{"formula": "ReNi₇", "sg": "Fm-3m, No. 225", "xc": "DFT (r2SCAN)", "remark": "doubtful", "longitudinal sound speed in the polycrystalline material [km s⁻¹]": 5.709, "transverse sound velocity v_t of the polycrystalline aggregate [km s⁻¹]": 2.916, "θ_D from the mean sound velocity [K]": 436.7}
{"formula": "NaCl-type SnS", "xc": "DFT (PBEsol)", "longitudinal sound speed in the polycrystalline material [km s⁻¹]": 4.390, "transverse sound velocity v_t of the polycrystalline aggregate [km s⁻¹]": 2.433, "θ_D from the mean sound velocity [K]": 280.9, "experiment": "SnS (Pnma): longitudinal speed of sound 3.715 km/s (ultrasonic pulse echo), transverse speed of sound 1701 m/s (ultrasonic pulse echo); SnS (orthorhombic, Pnma): Debye temperature 270 K (80 K)"}
{"formula": "Mg3Ni3P4", "sg": "P-43m", "xc": "MACE-MPA-0 (machine-learned potential)", "longitudinal sound speed in the polycrystalline material [km s⁻¹]": 5.854, "transverse sound velocity v_t of the polycrystalline aggregate [km s⁻¹]": 2.648, "θ_D from the mean sound velocity [K]": 348.6}
{"formula": "vacancy-ordered double perovskite Rb₂SnCl₆", "sg": "Fm-3m, No. 225", "case": "same cell size and shape as Cs₂SnCl₆", "xc": "PET-OMat-S (machine-learned potential)", "longitudinal sound speed in the polycrystalline material [km s⁻¹]": 1.792, "transverse sound velocity v_t of the polycrystalline aggregate [km s⁻¹]": 1.112, "θ_D from the mean sound velocity [K]": 112.0}
{"formula": "Pt3Ni2Al", "sg": "Cmmm", "xc": "DFT (PBEsol)", "longitudinal sound speed in the polycrystalline material [km s⁻¹]": 4.821, "transverse sound velocity v_t of the polycrystalline aggregate [km s⁻¹]": 2.426, "θ_D from the mean sound velocity [K]": 342.5}
{"formula": "Mg4Ir8Al3Si", "sg": "Pm-3m", "xc": "SevenNet-l3i5 (machine-learned potential)", "longitudinal sound speed in the polycrystalline material [km s⁻¹]": 4.567, "transverse sound velocity v_t of the polycrystalline aggregate [km s⁻¹]": 2.214, "θ_D from the mean sound velocity [K]": 306.3}
{"formula": "RuH₃", "sg": "Pm-3m, No. 221", "xc": "MACE-MPA-0 (machine-learned potential)", "longitudinal sound speed in the polycrystalline material [km s⁻¹]": 6.397, "transverse sound velocity v_t of the polycrystalline aggregate [km s⁻¹]": 3.328, "θ_D from the mean sound velocity [K]": 620.6}
{"formula": "A15 Mo₃Ge", "xc": "DFT (PBEsol)", "longitudinal sound speed in the polycrystalline material [km s⁻¹]": 6.518, "transverse sound velocity v_t of the polycrystalline aggregate [km s⁻¹]": 3.574, "θ_D from the mean sound velocity [K]": 483.6, "experiment": "Debye temperature 510 K (polycrystal, calorimetric, low-temperature specific heat)"}